Simulation summary

With r2SCAN, we obtain for Ba2OsBiO6 [R-3] (ε_[1-100] = -1.5%, uniaxial) (remark: not the ground state; doubtful: the cells may differ in a second way, such as a distortion that only some of them made, so their differences needn't come from the stated change; without LO-TO splitting) a highest phonon wavenumber at q = 0 (without LO–TO splitting) of 734 cm^-1.
Calculations on MgAl [P4/mmm] with r2SCAN (remark: without LO-TO splitting) yield a highest phonon wavenumber at q = 0 (without LO–TO splitting) of 289 cm^-1.
Calculations on Pt4NbV3 [I4/mmm] (in the Co4NbV3 lattice) with PBEsol (remark: without LO-TO splitting) yield a highest phonon wavenumber at q = 0 (without LO–TO splitting) of 379 cm^-1.
With HSE06, we obtain for CdZn2SeTe2 [P2] (ε = +2.4% along [010], all other strain components zero) (remark: without LO-TO splitting) a highest phonon wavenumber at q = 0 (without LO–TO splitting) of 193 cm^-1.
Calculations on Mg2ScSn [P4/mmm] (+1.2% (001) biaxial strain) with r2SCAN (remark: without LO-TO splitting) yield a highest phonon wavenumber at q = 0 (without LO–TO splitting) of 271 cm^-1.
Calculations on Sr5Se4Te [Immm] with PET-OMat-S+D3(BJ) (machine-learned potential) (remark: without LO-TO splitting) yield a highest phonon wavenumber at q = 0 (without LO–TO splitting) of 175 cm^-1.
With r2SCAN, we obtain for ZnNi2In [Pmm2] (in the ZnPt2In lattice) (remark: without LO-TO splitting) a highest phonon wavenumber at q = 0 (without LO–TO splitting) of 155 cm^-1.
Calculations on Ti2TaW5 [C2/m] (+3% (001) biaxial strain) with r2SCAN (remark: without LO-TO splitting) yield a highest phonon wavenumber at q = 0 (without LO–TO splitting) of 294 cm^-1.
Calculations on Ti2ZnN MAX phase (-1% (0001) biaxial strain) with r2SCAN (remark: without LO-TO splitting) yield a highest phonon wavenumber at q = 0 (without LO–TO splitting) of 626 cm^-1.
Calculations on Sc3Al2GaN6 [P3m1] with r2SCAN (remark: without LO-TO splitting) yield a highest phonon wavenumber at q = 0 (without LO–TO splitting) of 797 cm^-1.
With PBEsol, we obtain for K2PdH2 [I4/mmm] (remark: without LO-TO splitting) a highest phonon wavenumber at q = 0 (without LO–TO splitting) of 1699 cm^-1.
Calculations on WInO4 [P21/c] (-1.2% uniaxial strain along [100]) with SevenNet-0 (machine-learned potential) (remark: without LO-TO splitting) yield a highest phonon wavenumber at q = 0 (without LO–TO splitting) of 687 cm^-1.
Calculations on WNiCuAl [F-43m] with PBEsol (remark: without LO-TO splitting) yield a highest phonon wavenumber at q = 0 (without LO–TO splitting) of 293 cm^-1.
Calculations on CdAs2 [I4122] (ε_[110] = -1.6%, uniaxial) with r2SCAN (remark: without LO-TO splitting) yield a highest phonon wavenumber at q = 0 (without LO–TO splitting) of 257 cm^-1.
Calculations on CdMnSe2 [Pmm2] with PBEsol (remark: not the ground state; without LO-TO splitting) yield a highest phonon wavenumber at q = 0 (without LO–TO splitting) of 225 cm^-1.
With PET-OMat-S+D3(BJ) (machine-learned potential), we obtain for H3SBr [R3m] (ε_[1-100] = +1.5%, uniaxial) (remark: without LO-TO splitting) a highest phonon wavenumber at q = 0 (without LO–TO splitting) of 2099 cm^-1.
With HSE06, we obtain for ScHfN2 [R-3m] (remark: without LO-TO splitting) a highest phonon wavenumber at q = 0 (without LO–TO splitting) of 600 cm^-1.
Calculations on W8NbMo [P-1] with r2SCAN (remark: without LO-TO splitting) yield a highest phonon wavenumber at q = 0 (without LO–TO splitting) of 276 cm^-1.
Calculations on NbRuCo2 [P4/mmm] with HSE06 (remark: without LO-TO splitting) yield a highest phonon wavenumber at q = 0 (without LO–TO splitting) of 254 cm^-1.
With GFN1-xTB (tight binding), we obtain for ordered InP0.8Sb0.2 [I-4] (remark: without LO-TO splitting) a highest phonon wavenumber at q = 0 (without LO–TO splitting) of 346 cm^-1.
With MACE-MPA-0 (machine-learned potential), we obtain for Mo2WTiSi4 [Pmm2] (remark: doubtful: it relaxed to a cell whose proportions differ from the given one's by over 8%; without LO-TO splitting) a highest phonon wavenumber at q = 0 (without LO–TO splitting) of 348 cm^-1.
With HSE06, we obtain for WNb5 [Cmmm] (remark: without LO-TO splitting) a highest phonon wavenumber at q = 0 (without LO–TO splitting) of 211 cm^-1.
Calculations on AlMo5 [Cmmm] with SevenNet-l3i5 (machine-learned potential) (remark: without LO-TO splitting) yield a highest phonon wavenumber at q = 0 (without LO–TO splitting) of 265 cm^-1.
Calculations on TiNbMoAl [P4mm] (+3.6% shear strain between [001] and [110]) with PBEsol (remark: without LO-TO splitting) yield a highest phonon wavenumber at q = 0 (without LO–TO splitting) of 320 cm^-1.
Calculations on V2Fe [P-3m1] with r2SCAN (remark: without LO-TO splitting) yield a highest phonon wavenumber at q = 0 (without LO–TO splitting) of 319 cm^-1.
Calculations on Cu3Au-type MnPt3 ((110) plane strained biaxially by +1.6%, remaining dimensions unchanged) with PBEsol (remark: without LO-TO splitting) yield a highest phonon wavenumber at q = 0 (without LO–TO splitting) of 198 cm^-1.
With PBEsol, we obtain for CsCl-type FeSi (+1% (001) biaxial strain) (remark: without LO-TO splitting) a highest phonon wavenumber at q = 0 (without LO–TO splitting) of 315 cm^-1. Measurements on unstrained FeSi (cubic, P213) find a highest zone-centre phonon of 466 cm⁻¹ (single crystal, 20 K, infrared reflectivity with Kramers-Kronig analysis).
With r2SCAN, we obtain for GePb10C [P3m1] (remark: without LO-TO splitting) a highest phonon wavenumber at q = 0 (without LO–TO splitting) of 457 cm^-1.
With PBEsol, we obtain for Sr2YScNi4Zn2 [C222] (in the Sr2YScPt4Zn2 lattice) (remark: without LO-TO splitting) a highest phonon wavenumber at q = 0 (without LO–TO splitting) of 188 cm^-1.
Calculations on Sc3ZnAl2 [P4/mmm] with HSEsol (remark: without LO-TO splitting) yield a highest phonon wavenumber at q = 0 (without LO–TO splitting) of 294 cm^-1.
With PBEsol, we obtain for Ba2InPO6 [Fm-3m] (+1.5% (001) biaxial strain) (remark: without LO-TO splitting) a highest phonon wavenumber at q = 0 (without LO–TO splitting) of 722 cm^-1.
Calculations on LiMgZrAu [F-43m] with PET-MAD-S 1.6 (machine-learned potential) (remark: without LO-TO splitting) yield a highest phonon wavenumber at q = 0 (without LO–TO splitting) of 348 cm^-1.